DFT results

Calculations on RbBaAs in F-43m with GGA-PBEsol yield a Hill-averaged Poisson ratio of 0.319, an isotropic aggregate VP of 2.929 km s⁻¹, a transverse elastic wave velocity in the polycrystal of 1.510 km s⁻¹ and a θD from elastic constants of 146.8 K.

Calculations on Ti3In in Pm-3n with r²SCAN yield a Hill-averaged Poisson ratio of 0.281, an isotropic aggregate VP of 5.698 km s⁻¹, a transverse elastic wave velocity in the polycrystal of 3.145 km s⁻¹ and a θD from elastic constants of 398.3 K.

With optB86b-vdW, we obtain for VMnAl2 in F-43m a Hill-averaged Poisson ratio of 0.349, an isotropic aggregate VP of 6.920 km s⁻¹, a transverse elastic wave velocity in the polycrystal of 3.336 km s⁻¹ and a θD from elastic constants of 477.5 K.

With GGA-PBEsol, we obtain for Sr2CdTeO6 in Fm-3m a Hill-averaged Poisson ratio of 0.342, an isotropic aggregate VP of 5.610 km s⁻¹, a transverse elastic wave velocity in the polycrystal of 2.752 km s⁻¹ and a θD from elastic constants of 382.7 K.

With GGA-PBEsol, we obtain for MgSnF6 in Fm-3m a Hill-averaged Poisson ratio of 0.291, an isotropic aggregate VP of 6.127 km s⁻¹, a transverse elastic wave velocity in the polycrystal of 3.326 km s⁻¹ and a θD from elastic constants of 443.9 K.

Measurements on MgO (Fm-3m) find a Poisson's ratio of 0.183 (rock salt, 300 K, Hill average from single-crystal constants, ultrasonic pulse), a longitudinal speed of sound of 9.71 km/s (298 K), a transverse speed of sound of 6.05 km/s (rock salt, polycrystal) and a Debye temperature of 942 K (from elastic constants, from Voigt-Reuss-Hill speeds of measured elastic constants). With LDA, we obtain for magnesium oxide (MgO) a Hill-averaged Poisson ratio of 0.187, an isotropic aggregate VP of 9.784 km s⁻¹, a transverse elastic wave velocity in the polycrystal of 6.069 km s⁻¹ and a θD from elastic constants of 957.5 K.

With GGA-PBEsol, we obtain for potassium auride oxide (K3AuO) in Pm-3m a Hill-averaged Poisson ratio of 0.251, an isotropic aggregate VP of 3.129 km s⁻¹, a transverse elastic wave velocity in the polycrystal of 1.804 km s⁻¹ and a θD from elastic constants of 195.9 K.

With r²SCAN, we obtain for SrBaAgBi in F-43m a Hill-averaged Poisson ratio of 0.255, an isotropic aggregate VP of 2.962 km s⁻¹, a transverse elastic wave velocity in the polycrystal of 1.699 km s⁻¹ and a θD from elastic constants of 172.0 K.

Calculations on Hf3VC4 in Pm-3m with GGA-PBEsol yield a Hill-averaged Poisson ratio of 0.203, an isotropic aggregate VP of 6.638 km s⁻¹, a transverse elastic wave velocity in the polycrystal of 4.050 km s⁻¹ and a θD from elastic constants of 591.1 K.

With GGA-PBEsol, we obtain for TiNi4Au in F-43m a Hill-averaged Poisson ratio of 0.297, an isotropic aggregate VP of 5.656 km s⁻¹, a transverse elastic wave velocity in the polycrystal of 3.041 km s⁻¹ and a θD from elastic constants of 440.5 K.

With LDA, we obtain for Ta3W5 in Im-3m a Hill-averaged Poisson ratio of 0.322, an isotropic aggregate VP of 4.848 km s⁻¹, a transverse elastic wave velocity in the polycrystal of 2.485 km s⁻¹ and a θD from elastic constants of 329.5 K.

With PET-OMAD-S (machine-learned potential), we obtain for rock-salt YAs in Fm-3m a Hill-averaged Poisson ratio of 0.260, an isotropic aggregate VP of 5.168 km s⁻¹, a transverse elastic wave velocity in the polycrystal of 2.945 km s⁻¹ and a θD from elastic constants of 339.0 K.

With GGA-PBEsol, we obtain for MgAg3 in Pmmm a Hill-averaged Poisson ratio of 0.356, an isotropic aggregate VP of 3.968 km s⁻¹, a transverse elastic wave velocity in the polycrystal of 1.876 km s⁻¹ and a θD from elastic constants of 244.0 K.

Calculations on La3Ge in Pm-3m with AM05 yield a Hill-averaged Poisson ratio of 0.260, an isotropic aggregate VP of 3.453 km s⁻¹, a transverse elastic wave velocity in the polycrystal of 1.967 km s⁻¹ and a θD from elastic constants of 215.0 K.

Calculations on Rh6Al2B in Fm-3m with GGA-PBEsol yield a Hill-averaged Poisson ratio of 0.305, an isotropic aggregate VP of 6.312 km s⁻¹, a transverse elastic wave velocity in the polycrystal of 3.345 km s⁻¹ and a θD from elastic constants of 472.7 K.

With GGA-PBEsol, we obtain for Mg2PtPd in Cmmm a Hill-averaged Poisson ratio of 0.308, an isotropic aggregate VP of 4.518 km s⁻¹, a transverse elastic wave velocity in the polycrystal of 2.378 km s⁻¹ and a θD from elastic constants of 318.3 K.